{"compound": "ZrV2Mo3", "space_group": "P2/m", "method": "r²SCAN", "length of lattice vector a [Å]": 4.589, "lattice parameter b [Å]": 3.139, "length of lattice vector c [Å]": 6.932, "crystallographic density D_x [g/cc]": 8.476, "mean NN distance [Å]": 2.604, "mean nearest-neighbour (NN) distance of zirconium for a coordination number of 8 [Å]": 2.794}
{"compound": "Cu2HgSnTe4", "space_group": "I-42m", "lab value": "a = 6.162 Å (tetragonal), density 6.76 g/cm³ (stannite, 300 K, X-ray)", "method": "r²SCAN", "length of lattice vector a [Å]": 6.259, "length of lattice vector c [Å]": 12.36, "crystallographic density D_x [g/cc]": 6.561, "mean NN distance [Å]": 2.643, "mean nearest-neighbour (NN) distance of tellurium for a coordination number of 4 [Å]": 2.705}
{"compound": "WMoO6", "space_group": "R3m", "system": "at 4 GPa", "method": "HSE06", "length of lattice vector a [Å]": 5.340, "length of lattice vector c [Å]": 13.22, "crystallographic density D_x [g/cc]": 5.734, "mean NN distance [Å]": 1.756, "minimum distance from W to its nearest neighbors [Å]": 1.763, "maximum first-shell W–neighbour separation r_max [Å]": 1.763}
{"compound": "As2 Co2 K1", "space_group": "I4/mmm", "lab value": "a = 3.813, c = 13.58 Å (ThCr2Si2-type body-centred tetragonal, single crystal, 300 K, single-crystal XRD)", "method": "r²SCAN", "length of lattice vector a [Å]": 3.739, "length of lattice vector c [Å]": 13.68, "crystallographic density D_x [g/cc]": 5.327, "mean NN distance [Å]": 2.505}
{"compound": "Al1 Br1 I2", "space_group": "P1̄", "method": "HSE06+D3", "length of lattice vector a [Å]": 7.244, "lattice parameter b [Å]": 7.681, "length of lattice vector c [Å]": 7.865, "crystallographic density D_x [g/cc]": 3.470, "mean NN distance [Å]": 2.402}
{"compound": "Sc5Al3N8", "space_group": "Immm", "method": "HSE06", "length of lattice vector a [Å]": 4.368, "lattice parameter b [Å]": 4.389, "length of lattice vector c [Å]": 17.16, "crystallographic density D_x [g/cc]": 4.218, "mean NN distance [Å]": 2.097}
{"compound": "O4 Sc2 Zn1", "space_group": "R3m", "method": "r²SCAN", "length of lattice vector a [Å]": 3.371, "length of lattice vector c [Å]": 26.07, "crystallographic density D_x [g/cc]": 4.257, "mean NN distance [Å]": 2.013}
{"compound": "BaAu2O4", "space_group": "I41/a", "lab value": "a = 6.43 Å (single crystal, single-crystal X-ray diffraction)", "method": "r²SCAN", "length of lattice vector a [Å]": 6.473, "length of lattice vector c [Å]": 10.27, "crystallographic density D_x [g/cc]": 9.189, "mean NN distance [Å]": 2.114}
{"compound": "Cu2 O3 Sr1", "space_group": "Pmmn", "system": "under uniaxial strain of -1.5% in the [001] direction", "method": "PBEsol", "length of lattice vector a [Å]": 3.914, "lattice parameter b [Å]": 11.45, "length of lattice vector c [Å]": 3.441, "crystallographic density D_x [g/cc]": 5.660, "mean NN distance [Å]": 2.004, "minimum distance from Sr to its nearest neighbors [Å]": 2.600}
{"compound": "roquesite (copper indium disulfide)", "lab value": "a = 5.528, c = 11.08 Å (chalcopyrite, 298 K), density 4.8 g/cm³ (roquesite)", "method": "r²SCAN", "length of lattice vector a [Å]": 5.521, "length of lattice vector c [Å]": 11.13, "crystallographic density D_x [g/cc]": 4.746, "mean NN distance [Å]": 2.356, "shortest Cu nearest-neighbor distance [Å]": 2.311}
{"compound": "Nb4AsP3", "space_group": "Pmm2", "system": "-3% biaxial strain in the (001) plane", "method": "r²SCAN", "length of lattice vector a [Å]": 3.259, "lattice parameter b [Å]": 3.276, "length of lattice vector c [Å]": 11.89, "crystallographic density D_x [g/cc]": 7.056, "mean NN distance [Å]": 2.521, "minimum distance from P to its nearest neighbors [Å]": 2.512}
{"compound": "Cl1 Sb1 Se1", "space_group": "P3m1", "method": "rev-vdW-DF2", "length of lattice vector a [Å]": 3.995, "length of lattice vector c [Å]": 6.077, "crystallographic density D_x [g/cc]": 4.670, "mean NN distance [Å]": 2.826}
{"compound": "Cs1 Ga1 In1 O4 Rb1", "space_group": "I4̄", "system": "at 6 GPa", "method": "r²SCAN", "length of lattice vector a [Å]": 6.013, "length of lattice vector c [Å]": 7.528, "crystallographic density D_x [g/cc]": 5.697, "mean NN distance [Å]": 2.116, "minimum distance from Cs to its nearest neighbors [Å]": 2.829, "maximum first-shell Cs–neighbour separation r_max [Å]": 2.829}
{"compound": "zinc-blende ZnSe", "space_group": "F-43m", "system": "+3% uniaxial strain along [111]", "lab value": "unstrained ZnSe (cubic, F-43m): a = 5.67 Å; unstrained ZnSe (zincblende, F-43m): density 5.27 g/cm³", "method": "r²SCAN", "length of lattice vector a [Å]": 5.697, "crystallographic density D_x [g/cc]": 5.190, "mean NN distance [Å]": 2.459, "minimum distance from Zn to its nearest neighbors [Å]": 2.459, "maximum first-shell Zn–neighbour separation r_max [Å]": 2.491, "average transverse strain [%]": -0.667}
{"compound": "Bi4 O4 Se3", "space_group": "Amm2", "system": "(010)-plane biaxial strain: -3.6%", "method": "HSE06", "length of lattice vector a [Å]": 8.043, "lattice parameter b [Å]": 4.019, "length of lattice vector c [Å]": 12.83, "crystallographic density D_x [g/cc]": 9.105, "mean NN distance [Å]": 2.381, "minimum distance from O to its nearest neighbors [Å]": 2.257}
{"compound": "Br2 Cl4 Cs2 Se1", "space_group": "I4/mmm", "method": "r²SCAN", "length of lattice vector a [Å]": 7.569, "length of lattice vector c [Å]": 10.30, "crystallographic density D_x [g/cc]": 3.638, "mean NN distance [Å]": 2.751, "minimum distance from Cl to its nearest neighbors [Å]": 2.428, "maximum first-shell Cl–neighbour separation r_max [Å]": 2.428}
{"compound": "As1 O1 Ta1", "space_group": "P2₁/c", "method": "PBEsol", "length of lattice vector a [Å]": 6.095, "lattice parameter b [Å]": 5.636, "length of lattice vector c [Å]": 5.376, "crystallographic density D_x [g/cc]": 9.924, "mean NN distance [Å]": 2.207, "lattice angle β of the conventional cell [°]": 99.83}
{"compound": "Br1 Fr6 I1 Se2", "space_group": "P6̄m2", "system": "(0001)-plane biaxial strain: -1%", "method": "r²SCAN", "length of lattice vector a [Å]": 8.611, "length of lattice vector c [Å]": 9.130, "crystallographic density D_x [g/cc]": 4.823, "mean NN distance [Å]": 3.606, "minimum distance from Br to its nearest neighbors [Å]": 4.306, "maximum first-shell Br–neighbour separation r_max [Å]": 4.306}
{"compound": "Au2SiS3", "space_group": "Cmc21", "method": "HSE06+D3", "length of lattice vector a [Å]": 12.17, "lattice parameter b [Å]": 7.717, "length of lattice vector c [Å]": 5.963, "crystallographic density D_x [g/cc]": 6.146, "mean NN distance [Å]": 2.189}
{"compound": "Hf2 Sn1", "space_group": "I4/mmm", "method": "PBEsol", "length of lattice vector a [Å]": 3.638, "length of lattice vector c [Å]": 9.592, "crystallographic density D_x [g/cc]": 12.45, "mean NN distance [Å]": 3.017}
{"compound": "Ba2ZrTiN4", "space_group": "P4mm", "system": "+2.4% biaxial strain in the (001) plane", "method": "HSE06", "length of lattice vector a [Å]": 4.143, "length of lattice vector c [Å]": 8.083, "crystallographic density D_x [g/cc]": 5.622, "mean NN distance [Å]": 2.176, "minimum distance from Ba to its nearest neighbors [Å]": 2.770, "maximum first-shell Ba–neighbour separation r_max [Å]": 3.512}
{"compound": "Mo4 Ta1 W3", "space_group": "Pmmm", "system": "(100)-plane biaxial strain: +0.75%", "method": "r²SCAN", "length of lattice vector a [Å]": 3.165, "lattice parameter b [Å]": 4.515, "length of lattice vector c [Å]": 9.036, "crystallographic density D_x [g/cc]": 14.35, "mean NN distance [Å]": 2.741, "minimum distance from W to its nearest neighbors [Å]": 2.722}
{"compound": "Cd1 Se4 Te1 Zn4", "space_group": "R3m", "system": "at 1 GPa", "method": "r²SCAN", "length of lattice vector a [Å]": 4.089, "length of lattice vector c [Å]": 50.88, "crystallographic density D_x [g/cc]": 5.528, "mean NN distance [Å]": 2.483, "minimum distance from Te to its nearest neighbors [Å]": 2.614, "maximum first-shell Te–neighbour separation r_max [Å]": 2.728}
{"compound": "Hf2 S3 Se3 Ti1", "space_group": "P3m1", "method": "rVV10", "length of lattice vector a [Å]": 3.668, "length of lattice vector c [Å]": 17.94, "crystallographic density D_x [g/cc]": 5.863, "mean NN distance [Å]": 2.575}